Calculated properties

r2SCAN run on cubic CuPt7 (Fm-3m), uniaxially strained by +2% along [111] finished: a-axis length = 7.832 Å, crystal density = 19.77 g/cm3, average distance from each atom to its closest neighbor = 2.745 Å, distance from platinum to the closest atom in its first coordination shell = 2.745 Å, maximum first-shell Pt–neighbour separation r_max = 2.793 Å, mean transverse strain ε_trans = -0.627 % [experiment: unstrained CuPt7 (Fm-3m): a = 7.789 Å (diffraction); unstrained CuPt7 (kitagohaite, Ca7Ge type, Fm-3m): density = 19.958 g/cm³ (calculated from X-ray cell)]
r2SCAN run on RuCu4Ni4 (I4/mmm) finished: a-axis length = 7.497 Å, lattice parameter c = 3.645 Å, crystal density = 9.564 g/cm3, average distance from each atom to its closest neighbor = 2.467 Å
r2SCAN run on orthorhombic SnTa2Se4 (Imm2), under biaxial strain of +2.4% in the (100) plane finished: a-axis length = 3.432 Å, b-axis lattice constant = 16.39 Å, lattice parameter c = 6.214 Å, crystal density = 7.569 g/cm3, average distance from each atom to its closest neighbor = 2.639 Å, distance from tin to the closest atom in its first coordination shell = 2.880 Å
r2SCAN run on O3-ScNaO2 (R-3m) finished: a-axis length = 3.163 Å, lattice parameter c = 16.17 Å, crystal density = 3.554 g/cm3, average distance from each atom to its closest neighbor = 2.207 Å, distance from scandium to the closest atom in its first coordination shell = 2.137 Å, maximum first-shell Sc–neighbour separation r_max = 2.137 Å [experiment: a = 3.166, c = 16.27 Å (diffraction)]
PBEsol run on TlRbLi2TeSe (Pm) finished: a-axis length = 7.664 Å, b-axis lattice constant = 4.619 Å, lattice parameter c = 18.52 Å, crystal density = 5.170 g/cm3, average distance from each atom to its closest neighbor = 2.874 Å, conventional-cell β = 90.55 °
r2SCAN run on SrCaNb2O6 (Pmn21), +1.5% uniaxial strain along [010] finished: a-axis length = 7.959 Å, b-axis lattice constant = 5.755 Å, lattice parameter c = 5.576 Å, crystal density = 5.325 g/cm3, average distance from each atom to its closest neighbor = 2.124 Å, distance from strontium to the closest atom in its first coordination shell = 2.540 Å
r2SCAN run on monoclinic Mo4Ta2C3 (C2/m), under biaxial strain of -2.4% in the (001) plane finished: a-axis length = 10.62 Å, b-axis lattice constant = 2.997 Å, lattice parameter c = 7.268 Å, crystal density = 11.47 g/cm3, average distance from each atom to its closest neighbor = 2.114 Å, distance from carbon to the closest atom in its first coordination shell = 2.098 Å
HSE06 run on Sr2Ca2SbBiO (I4mm) finished: a-axis length = 4.813 Å, lattice parameter c = 17.11 Å, crystal density = 5.044 g/cm3, average distance from each atom to its closest neighbor = 2.789 Å
HSE06+D3 run on orthorhombic C2H4S2 (Pna2_1), 3 GPa finished: a-axis length = 11.54 Å, b-axis lattice constant = 3.684 Å, lattice parameter c = 8.649 Å, crystal density = 1.665 g/cm3, average distance from each atom to its closest neighbor = 1.272 Å, distance from sulfur to the closest atom in its first coordination shell = 1.354 Å
r2SCAN run on GaCoF6 (R-3) finished: a-axis length = 4.922 Å, crystal density = 4.357 g/cm3, distance from cobalt to the closest atom in its first coordination shell = 1.909 Å, maximum first-shell Co–neighbour separation r_max = 1.909 Å
r2SCAN run on monoclinic Ti4N3SO (Cm), under biaxial strain of +1.6% in the (001) plane finished: a-axis length = 10.23 Å, b-axis lattice constant = 3.048 Å, lattice parameter c = 7.876 Å, crystal density = 4.288 g/cm3, average distance from each atom to its closest neighbor = 2.064 Å, distance from nitrogen to the closest atom in its first coordination shell = 1.988 Å
HSE06+D3 run on monoclinic C2H2Cl4 (P2_1/c) finished: a-axis length = 6.537 Å, b-axis lattice constant = 6.316 Å, lattice parameter c = 7.627 Å, crystal density = 1.846 g/cm3, average distance from each atom to its closest neighbor = 1.425 Å, conventional-cell β = 106.5 °
r2SCAN run on monoclinic Mo2TaHfZr4C8 (C2/m) finished: a-axis length = 11.19 Å, b-axis lattice constant = 6.455 Å, lattice parameter c = 6.471 Å, crystal density = 8.802 g/cm3, average distance from each atom to its closest neighbor = 2.260 Å, conventional-cell β = 125.2 °
PBEsol run on Bi4As3Se (Pm) finished: a-axis length = 7.253 Å, b-axis lattice constant = 4.165 Å, lattice parameter c = 7.555 Å, crystal density = 8.748 g/cm3, average distance from each atom to its closest neighbor = 2.863 Å, conventional-cell β = 108.6 °
PBEsol run on orthorhombic NiCo2Rh (Pmm2), under biaxial strain of +1.5% in the (001) plane finished: a-axis length = 2.589 Å, b-axis lattice constant = 4.122 Å, lattice parameter c = 4.335 Å, crystal density = 10.03 g/cm3, average distance from each atom to its closest neighbor = 2.485 Å, distance from cobalt to the closest atom in its first coordination shell = 2.457 Å
PBEsol run on rhombohedral Mn3CrMo2 (R-3m) finished: a-axis length = 4.716 Å, lattice parameter c = 11.36 Å, crystal density = 9.309 g/cm3, average distance from each atom to its closest neighbor = 2.460 Å
r2SCAN run on orthorhombic SnGeO4 (Cmmm), under biaxial strain of +1.2% in the (100) plane finished: a-axis length = 6.402 Å, b-axis lattice constant = 6.629 Å, lattice parameter c = 3.087 Å, crystal density = 6.473 g/cm3, average distance from each atom to its closest neighbor = 1.930 Å, distance from germanium to the closest atom in its first coordination shell = 1.871 Å
r2SCAN run on trigonal Hf6NO (P-3), under biaxial strain of -1% in the (0001) plane finished: a-axis length = 5.508 Å, lattice parameter c = 15.55 Å, crystal density = 13.43 g/cm3, average distance from each atom to its closest neighbor = 2.223 Å, distance from nitrogen to the closest atom in its first coordination shell = 2.211 Å, maximum first-shell N–neighbour separation r_max = 2.230 Å
PBEsol run on trigonal PbGe2SSe2 (P3m1) finished: a-axis length = 3.985 Å, lattice parameter c = 19.96 Å, crystal density = 6.563 g/cm3, average distance from each atom to its closest neighbor = 2.754 Å
HSE06 run on rhombohedral FeIn2BiO6 (R3) (remark: not the ground state) finished: a-axis length = 5.510 Å, lattice parameter c = 14.69 Å, crystal density = 7.615 g/cm3, average distance from each atom to its closest neighbor = 2.092 Å
r2SCAN run on orthorhombic Sn2ZrHf5Ge (Amm2), uniaxially strained by -1.2% along [010] finished: a-axis length = 3.825 Å, b-axis lattice constant = 13.01 Å, lattice parameter c = 7.641 Å, crystal density = 11.30 g/cm3, average distance from each atom to its closest neighbor = 2.828 Å, distance from zirconium to the closest atom in its first coordination shell = 2.688 Å
rev-vdW-DF2 run on orthorhombic P (Pmna) finished: a-axis length = 3.354 Å, b-axis lattice constant = 5.392 Å, lattice parameter c = 4.125 Å, crystal density = 2.757 g/cm3, average distance from each atom to its closest neighbor = 2.244 Å [experiment: P (phase not stated): density = 1.83 g/cm³ (293 K)]
r2SCAN run on tetragonal Bi2GaIn (I-42d), under biaxial strain of +1.2% in the (001) plane finished: a-axis length = 6.643 Å, lattice parameter c = 12.88 Å, crystal density = 7.040 g/cm3, average distance from each atom to its closest neighbor = 2.808 Å, distance from gallium to the closest atom in its first coordination shell = 2.767 Å, maximum first-shell Ga–neighbour separation r_max = 2.767 Å
PBEsol run on orthorhombic NiPt2Pd3Fe2 (Amm2) finished: a-axis length = 2.687 Å, b-axis lattice constant = 5.373 Å, lattice parameter c = 14.97 Å, crystal density = 13.52 g/cm3, average distance from each atom to its closest neighbor = 2.580 Å, distance from iron to the closest atom in its first coordination shell = 2.520 Å
r2SCAN run on orthorhombic Sn4ZnAlIn4Mg2 (I222), under biaxial strain of -1.5% in the (010) plane finished: a-axis length = 6.387 Å, b-axis lattice constant = 6.549 Å, lattice parameter c = 13.94 Å, crystal density = 6.125 g/cm3, average distance from each atom to its closest neighbor = 2.902 Å, distance from indium to the closest atom in its first coordination shell = 2.945 Å
r2SCAN+rVV10 run on orthorhombic PbS (Cmcm), 8 GPa finished: a-axis length = 3.962 Å, b-axis lattice constant = 11.00 Å, lattice parameter c = 4.161 Å, crystal density = 8.765 g/cm3, average distance from each atom to its closest neighbor = 2.652 Å, distance from lead to the closest atom in its first coordination shell = 2.652 Å [experiment: PbS (Fm-3m) at ambient pressure: density = 7.5 g/cm³ (300 K)]
PBEsol run on rhombohedral ZnPb4SeTe4 (R3m) finished: a-axis length = 4.396 Å, lattice parameter c = 54.30 Å, crystal density = 8.133 g/cm3, average distance from each atom to its closest neighbor = 3.029 Å
r2SCAN run on rhombohedral Al9Rh5Cu (R3) finished: a-axis length = 7.191 Å, lattice parameter c = 15.29 Å, crystal density = 5.972 g/cm3, average distance from each atom to its closest neighbor = 2.496 Å, distance from copper to the closest atom in its first coordination shell = 2.534 Å, maximum first-shell Cu–neighbour separation r_max = 2.797 Å
HSE06 run on Sr2AlNbO6 (Fm-3m) finished: a-axis length = 7.770 Å, crystal density = 5.538 g/cm3, average distance from each atom to its closest neighbor = 2.086 Å, distance from oxygen to the closest atom in its first coordination shell = 1.914 Å, maximum first-shell O–neighbour separation r_max = 1.971 Å [experiment: a = 7.786 Å (experimental cell edge)]
r2SCAN run on orthorhombic HgAgSI (Pmma), under biaxial strain of +2.4% in the (001) plane finished: a-axis length = 10.54 Å, b-axis lattice constant = 4.767 Å, lattice parameter c = 9.628 Å, crystal density = 6.416 g/cm3, average distance from each atom to its closest neighbor = 2.589 Å, distance from sulfur to the closest atom in its first coordination shell = 2.391 Å [experiment: HgAgSI (Pmma): a = 10.159, b = 4.647, c = 9.849 Å (on the paper's own axes); unstrained HgAgSI (high-temperature orthorhombic): density = 6.67 g/cm³ (directly measured density)]
r2SCAN run on orthorhombic Co2C (Pnnm) finished: a-axis length = 4.323 Å, b-axis lattice constant = 4.327 Å, lattice parameter c = 2.860 Å, crystal density = 8.064 g/cm3, average distance from each atom to its closest neighbor = 1.886 Å, distance from cobalt to the closest atom in its first coordination shell = 1.886 Å [experiment: a = 4.465 Å (powder, on the paper's own axes), density = 7.651 g/cm³ (X-ray)]
r2SCAN run on rhombohedral GaAlZr12O2 (R-3), under biaxial strain of +1% in the (0001) plane finished: a-axis length = 8.561 Å, lattice parameter c = 15.13 Å, crystal density = 6.346 g/cm3, average distance from each atom to its closest neighbor = 2.381 Å, distance from oxygen to the closest atom in its first coordination shell = 2.278 Å, maximum first-shell O–neighbour separation r_max = 2.282 Å